Simulation summary

We ran DFT (PBE) on Al$_3$As$_2$PO$_{12}$ in C2, monoclinic (uniaxial strain ε = -0.8% along [001]) and found that its theoretical minimum direct band gap is 4.156 eV.

When Hg$_2$ZnSe$_2$Te in Immm, orthorhombic is calculated with PET-MAD-S 1.6 (machine-learned potential), the atomic volume is 23.7 Å³ per atom.

When MnP-type platinum monogermanide is calculated with DFT (PBEsol), the formation energy per atom is -0.52 eV per atom. Experiment gives it a formation enthalpy of -90.79 kJ/mol (direct synthesis calorimetry).

We ran PBE+D3(BJ) on 1T-vanadium ditelluride in P$\bar{3}$m1, trigonal (uniaxial strain ε = +1% along [0001]) and found that its net magnetic moment μ is 0.24 μB per atom.

When cubic Laves phase LaAl2 in Fd-3m is calculated with r2SCAN meta-GGA, the density of states within about 0.2 eV of the Fermi energy is 0.569 states/eV per atom.

When ZnHf2O5 in Cmcm is calculated with LAK, the theoretical minimum direct band gap is 4.656 eV.

When hexagonal close-packed aluminum is calculated with optB88-vdW (remark: without LO-TO splitting), the highest phonon wavenumber at q = 0 (without LO–TO splitting) is 266 cm⁻¹.

We ran BLYP on Sr2RuSnO6 in I4/m, #87 (remark: not the ground state) and found that its net magnetic moment μ is 0.20 μB per atom.

When scandium oxide (Sc$_2$O$_3$) in P$\bar{3}$m1, trigonal is calculated with r2SCAN meta-GGA, the effective mass of electrons is 0.93 mₑ.

We ran SevenNet-l3i5 (machine-learned potential) on GaAlO$_3$ in Cm, monoclinic (-0.75% biaxial strain parallel to (001)) and found that its atomic volume is 10.2 Å³ per atom.

We ran GFN1-xTB (tight binding) on HfTi$_3$O$_8$ in Cmmm, orthorhombic (uniaxial strain ε = -1.5% along [010]) and found that its atomic volume is 9.6 Å³ per atom.

We ran DFT (PBE) on zinc silicon nitride (ZnSiN$_2$) in P3m1, trigonal (under an applied pressure of 3 GPa) and found that its atomic volume is 10.6 Å³ per atom.